[DFT-PBEsol] RuNi5 (Amm2), +1.2% biaxial strain in the (010) plane: longest Ni–neighbour distance in the first coordination sphere = 2.581 Å, relative change in the (010) interplanar spacing = -0.980 %
[DFT-r2SCAN] trigonal NbPt₂SSe₅ (P3m1, No. 156) (remark: doubtful: it includes the strain energy of another functional's geometry): formation energy per atom = -0.60 eV atom⁻¹
[GFN1-xTB (tight binding)] monoclinic As₂Ga₃P₂Sb (Cm, No. 8): B0 = 62 GPa
[DFT-PBEsol] trigonal AlGeP (P3m1, No. 156): formation energy per atom = -0.33 eV atom⁻¹
[BEEF-vdW] TaTe2 (P63/mmc): V/N = 28.4 Å³ per atom; vs lab value: TaTe2 (C2/m): volume 26.32 Å³/atom (diffraction)
[rev-vdW-DF2] SrFe2O6 (P-31m) (remark: not the ground state): total magnetic moment per atom = 0.67 μB per atom
[DFT (LDA)] monoclinic GeO₅SnZn (C2/c, No. 15) (remark: doubtful: it includes the strain energy of another functional's geometry): formation energy per atom = -1.89 eV atom⁻¹
[CHGNet 0.3.0+D3(BJ) (machine-learned potential)] orthorhombic C₆H₁₅Cl₃CuN₂O (Pna2₁, No. 33), at 1.5 GPa (remark: without LO-TO splitting): highest-frequency Γ mode without LO–TO splitting = 3254 1/cm
[HISS] PtCo4Ni3 (Pmm2), +2% biaxial strain in the (010) plane, other dimensions held: theoretical energy gap = 0.00 eV
[DFT-PBEsol] tetragonal PtS₄Sn (P4̄m2, No. 115): effective mass of electrons = 0.55 m₀
[DFT-r2SCAN] monoclinic silicon(IV) oxide (SiO₂) (P2₁, No. 4): minimum first-shell distance around O = 1.603 Å, longest O–neighbour distance in the first coordination sphere = 1.615 Å
[DFT-PBEsol] monoclinic AgB₂Ba₂Se₆ (C2/m, No. 12): V/N = 25.4 Å³ per atom
[HSE06+D3(BJ)] C20H14F4O4 (P-1), at 1 GPa: theoretical energy gap = 3.52 eV
[DFT-r2SCAN] orthorhombic MnO₈Rh₂W (Cmmm, No. 65), -1.2% biaxial strain in the (100) plane: total magnetic moment per atom = 0.28 μB per atom
[rVV10] triclinic C₈H₁₆N₂O₈S₂ (P1̄, No. 2), at 3 GPa (remark: doubtful: the cell isn't fully relaxed): directional harmonic mean hole mass ⟨1/mh*⟩⁻¹ = 6.462 m₀
[SevenNet-l3i5 (machine-learned potential)] rhombohedral C₃SiZr₈ (R3̄m, No. 166) (remark: without LO-TO splitting): highest-frequency Γ mode without LO–TO splitting = 609 1/cm